rhombohedral BaSnO3 (R-3, No. 148) by MACE-MPA-0 (machine-learned potential) -> average volume per atom 17 Å3/atom [experiment: BaSnO3 (Pm-3m): volume 13.87 Å³/atom (diffraction)]
monoclinic YScSe2O6F2 (Pm, No. 6) by DFT-HSE06 -> computed lowest direct bandgap 5.329 eV
Au2SrSnCl6 (R-3) by DFT-HSE06 -> computed energy band gap 3.4 eV
monoclinic ZrTa3SiGe3Te4 (Cm, No. 8) by HSE06+D3(BJ) -> average volume per atom 20 Å3/atom
GeSi6C (P3m1), +1.5% biaxial strain in the (0001) plane by GFN1-xTB (tight binding) -> computed energy band gap 0.2 eV
tetragonal CaCu4Zn2 (I4/mmm, No. 139) by DFT-PBEsol -> enthalpy of formation -0.1 eV/atom
hexagonal KMgSb (P63/mmc, No. 194) by DFT-PBEsol -> average volume per atom 33 Å3/atom [experiment: KMgSb (P4/nmm): volume 31.65 Å³/atom (diffraction)]
rhombohedral InGaZnO4 (R3m, No. 160) by WC -> computed energy band gap 1.2 eV [experiment: InGaZnO4 (phase not stated): band gap 3.4 eV]
orthorhombic In2Al2As3Sb (Amm2, No. 38) by DFT-HSE06 (remark: doubtful: it includes the strain energy of another functional's geometry) -> enthalpy of formation -0.4 eV/atom
LuSeH (P-6m2) by DFT-PBEsol -> maximum zone-centre phonon frequency ω_max of the modelled cell 1140 cm⁻¹
tetragonal BaPdZn2Si (I4mm, No. 107), sheared by +4.5% between the [110] and [001] axes by DFT-HSE06 (remark: without LO-TO splitting) -> highest phonon wavenumber at q = 0 (without LO–TO splitting) 270 cm⁻¹
monoclinic LiSn2I5 (C2, No. 5) by DFT-HSE06 -> computed energy band gap 1.7 eV
trigonal Hf2SnS2Se4 (P3m1, No. 156), -1.5% (0001) biaxial strain by r²SCAN+D3(BJ) -> energy relative to the unstrained structure 5.479 meV/atom, average of the two in-plane principal stresses (tension taken as positive) -2.445 GPa
Nb3W (Pm-3n), +2.25% shear strain between [001] and [110] by vdW-DF3-opt2 -> electronic DOS in a window of about ±0.2 eV centered on the Fermi energy 1.216 states/eV per atom, energy relative to the unstrained structure 0.008 meV/atom, τ_shear 0.105 GPa
hexagonal PbAgBi (P63mc, No. 186) by PET-OMAD-S (machine-learned potential) (remark: without LO-TO splitting) -> highest phonon wavenumber at q = 0 (without LO–TO splitting) 110 cm⁻¹
monoclinic NaH2N (Cm, No. 8) by DFT-HSE06 -> average volume per atom 10 Å3/atom [experiment: NaH2N (Fddd): volume 11.79 Å³/atom (diffraction)]